Compound, Symmetry, Case, Functional, Remark, Result, experiment
In4Ga3As3Sb4, Cm, at 4.5 GPa, PET-OMat-S (machine-learned potential), -, mean atomic volume 28.2 A^3/atom, -
VMo2CrN4, P-6m2, -, DFT (PBE), doubtful: it includes the strain energy of another functional's geometry, heat of formation -0.81 eV per atom, -
orthorhombic InGaAs2, "Pmn2_1, orthorhombic", -, DFT-LDA, -, mean atomic volume 24.6 A^3/atom, -
Ta3Nb3C4N2, Pm, +4.5% uniaxial strain along [001], PET-OMAD-S (machine-learned potential), -, mean atomic volume 12.0 A^3/atom, -
CrOBr, -, sheet, optB86b-vdW, -, conduction band minimum below the vacuum level 4.75 eV, -
trigonal CdZnSSe, "P3m1, trigonal", -, DFT-LDA, -, a-axis lattice constant 4.002 Å; cell length c 19.77 Å; density ρ 5.246 g/cm^3; mean NN distance 2.402 Å; smallest first-neighbour distance of zinc 2.294 Å; longest Zn–X distance (X = first-shell neighbor) 2.440 Å, -
LiF, -, -, DFT (PBE), -, mean atomic volume 8.4 A^3/atom, volume 8.17 Å³/atom (diffraction)
monoclinic La2GaAlSe6, "C2/m, monoclinic", -, MACE-MPA-0 (machine-learned potential), doubtful: it relaxed to a cell whose proportions differ from the given one's by over 8%, lowest zone-centre optic mode frequency (negative when imaginary) -87.40 cm^-1, -
4H-ZnS, -, started as P63mc (form 1), DFT-LDA, -, calculated direct band gap 2.035 eV, band gap 3.85 eV (4H)
hexagonal CuNi, "P-6m2, hexagonal", at 7.5 GPa, DFT (r2SCAN), doubtful, mean density of states in a window of roughly ±0.2 eV centred on EF 0.751 states/eV per atom; spin polarization ratio near the Fermi energy -46.38 %; largest local spin magnetic moment μ_spin 0.321 Bohr magnetons, -
cubic YAlS3, "Pm-3m, cubic", at 2.5 GPa, DFT (PBEsol), -, mean density of states in a window of roughly ±0.2 eV centred on EF 0.118 states/eV per atom, -
Co5Ge2Si3, P4/mmm, +0.75% biaxial strain in the (001) plane, SevenNet-0 (machine-learned potential), -, ΔE vs. the undeformed cell 0.850 meV per atom; half-trace of the in-plane stress tensor (compression negative) 1.605 GPa, -